First-principles data

## ZnCd2F2Br4 (P4/mmm)
DFT-r2SCAN results
mass per unit volume: 4.328 g/cm^3
avg. NN distance rNN: 2.351 Å
cell parameter a: 7.838 Å
c: 8.091 Å

## SrPbO3 (Imma)
DFT-PBE results
calculated energy gap: 0.45 eV
measured: SrPbO3 (Pnma): band gap 1.76 eV (optical)

## hexagonal manganese selenide (MnSe) (P6₃/mmc)
SCAN results
remark: not the ground state; doubtful: it relaxed to a cell whose proportions differ from the given one's by over 8%
largest local spin magnetic moment μ_spin: 4.495 μB

## CdSiS₃, atomically thin sheet
DFT (LDA) results
E_form: -0.39 eV atom⁻¹

## tetragonal Ba₂ZrRuO₆ (P4/mmm), on the lattice of Sr2ZrRuO6
DFT-r2SCAN results
D(E) averaged from about 0.2 eV below to about 0.2 eV above EF: 0.184 states/eV per atom
spin polarisation in the vicinity of the Fermi level: -87.47 %
largest local spin magnetic moment μ_spin: 1.480 μB

## tetragonal Ge₅S₄Se (I4/mmm)
DFT (LDA) results
mass per unit volume: 4.952 g/cm^3
avg. NN distance rNN: 2.624 Å
cell parameter a: 3.784 Å
c: 26.71 Å
mean bond length between the Ge site and its 6 nearest neighbours: 2.674 Å

## GeSe, sheet, +1.5% uniaxial strain along a shortest lattice vector
DFT (LDA) results
CBM depth below vacuum: 3.71 eV

## rhombohedral InBN₂ (R3m)
DFT-PBE results
electron effective mass: 0.18 mₑ

## matlockite-type BaFBr (P4/nmm)
DFT-r2SCAN results
volume: 25.4 Å3/atom
measured: volume 25.20 Å³/atom (diffraction)

## monoclinic Pt₅RuGe₂Si (Pm), +2% biaxial strain in the (100) plane
DFT-PBE results
longest center-to-vertex distance in the Si coordination polyhedron: 2.557 Å
perpendicular strain ε⊥ along the (100) normal: -3.053 %

## trigonal Hf₃Mo₂CrN₆ (P3m1), +2% uniaxial strain along [11-20]
DFT-PBEsol results
remark: not the ground state
D(E) averaged from about 0.4 eV below to about 0.4 eV above EF: 0.420 states/eV per atom
spin polarisation in the vicinity of the Fermi level: 6.12 %
largest local spin magnetic moment μ_spin: 1.714 μB
energy relative to the unstrained structure: 4.758 meV atom⁻¹
tension-positive uniaxial stress: 7.211 GPa

## hexagonal lithium nitride (Li₃N) (P6/mmm)
PBE0 results
calculated minimum direct band gap: 2.949 eV

## orthorhombic LuCoSi₂ (Immm)
DFT-PBE results
cell parameter a: 3.997 Å
unit-cell edge length b: 8.320 Å
c: 15.03 Å

## rhombohedral Li₂TaVO₆ (R3̄)
MACE-MPA-0+D3(BJ) (machine-learned potential) results
Hill-averaged shear modulus GH: 99.86 GPa
aggregate Young's modulus Y (VRH): 246.6 GPa
C11: 291.8 GPa
C12: 74.40 GPa
C13: 100.8 GPa
C33: 258.8 GPa

## tetragonal FeCoPt₃Ni₃ (P4̄m2)
SevenNet-l3i5 (machine-learned potential) results
E_form: -0.11 eV atom⁻¹

## monoclinic MgCdZnO₃ (P2₁), +1.5% biaxial strain in the (001) plane
DFT-PBEsol results
remark: doubtful: it relaxed to a cell whose proportions differ from the given one's by over 8%
volume: 13.1 Å3/atom

## orthorhombic Ba₂TiSnO₆ (Pmm2)
DFT-PBEsol results
calculated minimum direct band gap: 2.479 eV

## H₂FeO₂, atomically thin sheet
DFT-r2SCAN results
largest local spin magnetic moment μ_spin: 3.674 μB

## Li3SrAlTe4 (P-43m)
SevenNet-0+D3(BJ) (machine-learned potential) results
Hill-averaged shear modulus GH: 10.25 GPa
aggregate Young's modulus Y (VRH): 27.22 GPa
C11: 44.22 GPa
C12: 17.59 GPa
C44: 8.59 GPa
Poisson's ratio from the Hill-averaged bulk and shear moduli: 0.329

## rhombohedral ZrTaN₂ (R3̄m), at 6 GPa
PET-OMat-S (machine-learned potential) results
volume: 11.2 Å3/atom

## rhombohedral Si₂CN (R3̄m)
optB88-vdW results
calculated energy gap: 0.00 eV

## trigonal Ga₂AlSbAs₂ (P3m1)
PET-OMat-S (machine-learned potential) results
E_form: -0.28 eV atom⁻¹

## orthorhombic IrNbS (Pmn2₁)
DFT-PBE results
volume: 18.4 Å3/atom

## monoclinic AsSc₃SeTe₅ (Cm)
rVV10 results
remark: doubtful
D(E) averaged from about 0.2 eV below to about 0.2 eV above EF: 0.229 states/eV per atom

## hexagonal WMoSe₂Te₂ (P6̄m2), -0.75% biaxial strain in the (0001) plane
PBE+D3(BJ) results
remark: doubtful
static k value: 17.5

## monoclinic Ag₂AuIn₃Sn₂ (Pm), on the lattice of Ag2CuIn3Sn2
DFT-PBE results
avg. NN distance rNN: 2.819 Å
mean bond length between the Au site and its 7 nearest neighbours: 2.845 Å

## tetragonal RuNiAl₂ (P4/mmm)
DFT-PBE results
remark: without LO-TO splitting
ω_max(Γ): 372 cm^-1

## β-tin nitride
DFT (LDA) results
remark: doubtful: the gap is so narrow that the bands may be inverted
directionally averaged hole effective mass (harmonic mean): 3.824 mₑ

## hexagonal vanadium diboride
DFT-r2SCAN results
D(E) averaged from about 0.2 eV below to about 0.2 eV above EF: 0.383 states/eV per atom
Fermi-surface average of vF: 5.094 10⁵ m/s
Hill-averaged shear modulus GH: 256.5 GPa
aggregate Young's modulus Y (VRH): 596.8 GPa
C11: 720.0 GPa
C12: 122.2 GPa
measured: Young's modulus 510 GPa

## triclinic Li₂BiAsF₁₂ (P1̄), +1.6% biaxial strain in the (001) plane
DFT-PBEsol results
calculated energy gap: 2.51 eV

## SnPtSe₂S₂, atomically thin sheet, +4.5% biaxial strain in its plane
HSE06@PBE results
calculated minimum direct band gap: 1.913 eV

## hexagonal LaMg₂Al₃ (P6/mmm)
MACE-MPA-0 (machine-learned potential) results
volume: 21.6 Å3/atom